Calculated properties

Ga3P2N (space group #9) | SevenNet-l3i5 (machine-learned potential) | volume: 17.3 Å³ per atom
ordered PbZr0.5Ti0.5O3 (space group #25), biaxially strained by -0.75% in the (001) plane | PBE | volume: 14.5 Å³ per atom
TiPtN2 (space group #166), P = 15 GPa | PET-OMAD-S (machine-learned potential) | volume: 9.6 Å³ per atom
CdI2 (space group #137) | PBEsol+D3(BJ) | volume: 37.1 Å³ per atom [lab value: CdI2 (P3m1): volume 35.48 Å³/atom (diffraction)]
Mn2FeTe3 (space group R32), -1.5% biaxial strain in the (0001) plane | PET-OMat-S (machine-learned potential) | volume: 21.5 Å³ per atom
rhombohedral CsGeCl3 (space group R3m), -0.75% biaxial strain in the (0001) plane | WC | volume: 28.8 Å³ per atom
zinc blende Si0.5Ge0.5 | r²SCAN | volume: 21.3 Å³ per atom
SnCuCsN2 (space group #115) | PBEsol | volume: 19.6 Å³ per atom
SnPbBa2O6 (space group #123), -0.5% strain applied along the [110] axis | PET-OMAD-S (machine-learned potential) | volume: 14.9 Å³ per atom
HgLi2I4 (space group #82) | PBEsol | volume: 35.3 Å³ per atom
ordered Ga0.75Al0.25P (space group #8), biaxially strained by -1% in the (010) plane | GFN1-xTB (tight binding) | volume: 21.9 Å³ per atom
ordered Mg0.25Cd0.75S0.5Se0.5 (space group #8), biaxially strained by -1% in the (001) plane | PW91 | volume: 27.0 Å³ per atom
CuMgO2 (space group #166) | PET-OMat-S (machine-learned potential) | volume: 9.7 Å³ per atom
β-CuPd | r²SCAN | volume: 13.2 Å³ per atom [lab value: volume 13.34 Å³/atom (diffraction)]
Cd3Zn5S8 (space group P3m1) | Stillinger-Weber (force field) | volume: 21.5 Å³ per atom
CoKO2 (space group #67), biaxially strained by -2% in the (110) plane | PBEsol | volume: 13.5 Å³ per atom [lab value: unstrained CoKO2 (P4/nmm): volume 14.36 Å³/atom (diffraction)]